Simulation summary

- CaSiN2 (Pbca): RPBE volume per atom 12.7 A^3/atom [measured: volume 12.11 Å³/atom (150 K, diffraction)]
- Pb<sub>3</sub>Sc<sub>5</sub> (P6<sub>3</sub>/mcm, no. 193): vdW-DF-cx volume per atom 23.6 A^3/atom [measured: volume 23.90 Å³/atom (diffraction)]
- alpha-CdO<sub>4</sub>S: PBE+D3 volume per atom 12.5 A^3/atom [measured: volume 12.12 Å³/atom (diffraction)]
- alpha-CCuNS: vdW-DF-cx volume per atom 15.9 A^3/atom [measured: volume 16.53 Å³/atom (diffraction)]
- F<sub>4</sub>MgSr (P2<sub>1</sub>, no. 4): AM05 volume per atom 13.5 A^3/atom [measured: volume 13.31 Å³/atom (298 K, diffraction)]
- B<sub>3</sub>Ba<sub>5</sub>FO<sub>9</sub> (Pnma, no. 62): optB86b-vdW volume per atom 16.0 A^3/atom [measured: volume 16.12 Å³/atom (293 K, diffraction)]
- Sr-åkermanite (MgO<sub>7</sub>Si<sub>2</sub>Sr<sub>2</sub>): DFT-r2SCAN volume per atom 13.8 A^3/atom [measured: volume 13.81 Å³/atom (293 K, diffraction)]
- rocksalt SSr (Fm-3m, no. 225): DFT (LDA) volume per atom 25.7 A^3/atom [measured: volume 27.26 Å³/atom (diffraction)]
- NaSc(SeO3)2 (Pnma): B3LYP volume per atom 15.1 A^3/atom [measured: volume 14.24 Å³/atom (298 K, diffraction)]
- corundum-type Ti2O3 (R-3c): DFT-PBE volume per atom 10.5 A^3/atom [measured: volume 10.53 Å³/atom (diffraction)]
- Pb5Ge3O11 (P3): DFT-r2SCAN volume per atom 17.3 A^3/atom [measured: volume 16.95 Å³/atom (298 K, diffraction)]
- rhombohedral As: DFT (LDA) volume per atom 20.4 A^3/atom [measured: volume 21.52 Å³/atom (299 K, diffraction)]
- GeIn<sub>2</sub>Na<sub>2</sub>S<sub>6</sub> (Cc, no. 9): DFT-r2SCAN volume per atom 25.7 A^3/atom [measured: volume 25.07 Å³/atom (293 K, diffraction)]
- O<sub>5</sub>S<sub>2</sub>Sm<sub>2</sub>Ti<sub>2</sub> (I4/mmm, no. 139): vdW-DF-cx volume per atom 15.1 A^3/atom [measured: volume 15.22 Å³/atom (diffraction)]
- PYb (Fm-3m, no. 225): SCAN volume per atom 21.7 A^3/atom [measured: volume 21.39 Å³/atom (diffraction)]
- Cs<sub>2</sub>I<sub>6</sub>Sn double perovskite: DFT-r2SCAN volume per atom 46.2 A^3/atom [measured: volume 43.67 Å³/atom (293 K, diffraction)]
- monoclinic NiP<sub>2</sub> (C2/c, no. 15): vdW-DF3-opt2 volume per atom 14.6 A^3/atom [measured: volume 14.59 Å³/atom (diffraction)]
- CdI<sub>6</sub>Tl<sub>4</sub> (P4/mnc, no. 128): LAK volume per atom 41.6 A^3/atom [measured: volume 37.19 Å³/atom (293 K, diffraction)]
- ClNbO<sub>8</sub>Pb<sub>2</sub>Se<sub>2</sub> (P2<sub>1</sub>, no. 4): LAK volume per atom 17.2 A^3/atom [measured: volume 16.40 Å³/atom (293 K, diffraction)]
- B1 BrNa: RPBE volume per atom 29.7 A^3/atom [measured: volume 26.65 Å³/atom (305 K, diffraction)]
- CrO<sub>6</sub>Sc<sub>3</sub> (R-3, no. 148): PBE+D3 volume per atom 11.3 A^3/atom
- ClI (P2<sub>1</sub>/c, no. 14): r2SCAN-L volume per atom 36.7 A^3/atom [measured: volume 35.72 Å³/atom (diffraction)]
- GeIr (Pnma, no. 62): DFT-r2SCAN volume per atom 15.6 A^3/atom [measured: volume 15.37 Å³/atom (diffraction)]
- half-Heusler HfNiSn: DFT-PBEsol volume per atom 18.4 A^3/atom [measured: volume 18.77 Å³/atom (diffraction)]
- Re2P (Pnma): BLYP volume per atom 14.6 A^3/atom [measured: volume 13.62 Å³/atom (diffraction)]
- Cl<sub>3</sub>Y (C2/m, no. 12): r2SCAN0 volume per atom 32.1 A^3/atom [measured: volume 31.05 Å³/atom (diffraction)]
- Ru: vdW-DF-cx volume per atom 13.4 A^3/atom [measured: volume 13.57 Å³/atom (diffraction)]
- O<sub>4</sub>TbV (I4<sub>1</sub>/amd, no. 141): vdW-DF3-opt2 volume per atom 13.4 A^3/atom [measured: volume 13.44 Å³/atom (diffraction)]
- ThCr2Si2-type As<sub>2</sub>LaPd<sub>2</sub>: HSEsol volume per atom 18.9 A^3/atom
- B2 PdSc: r2SCAN+D4 volume per atom 17.7 A^3/atom [measured: volume 17.69 Å³/atom (diffraction)]
- Cr3Si-type GeV<sub>3</sub>: B3LYP volume per atom 13.7 A^3/atom [measured: volume 13.61 Å³/atom (diffraction)]
- defect chalcopyrite CdGa<sub>2</sub>S<sub>4</sub> (I-4, no. 82): vdW-DF2 volume per atom 24.9 A^3/atom [measured: volume 22.37 Å³/atom (diffraction)]